Simulation summary

formula	space group	system	experiment	theory	average volume per atom [Å^3/atom]
trigonal CsGeSbI6	P312	at p = 3 GPa	-	PBE0	41.1
InGa2Al3As6	P3m1	-	-	r2SCAN	23.7
Co2Ni3Ag	P4/mmm	+1.5% biaxial strain in the (001) plane	-	EAM (force field)	12.3
Mg2ZnCdTe4	Pm	-2.4% biaxial strain in the (001) plane	-	r2SCAN	32.0
rhombohedral Zn3HgSTe3	R3m	-	-	r²SCAN+rVV10	27.4
La2Ni2Ga	Immm	-	-	r2SCAN	20.5
FeB-type hafnium monosilicide	Pnma	-	volume 16.97 Å³/atom (diffraction)	PET-OMat-S (machine-learned potential)	17.2
tetragonal CaSnF4	P4/mmm	-	-	PET-MAD-S 1.6+D3(BJ) (machine-learned potential)	14.7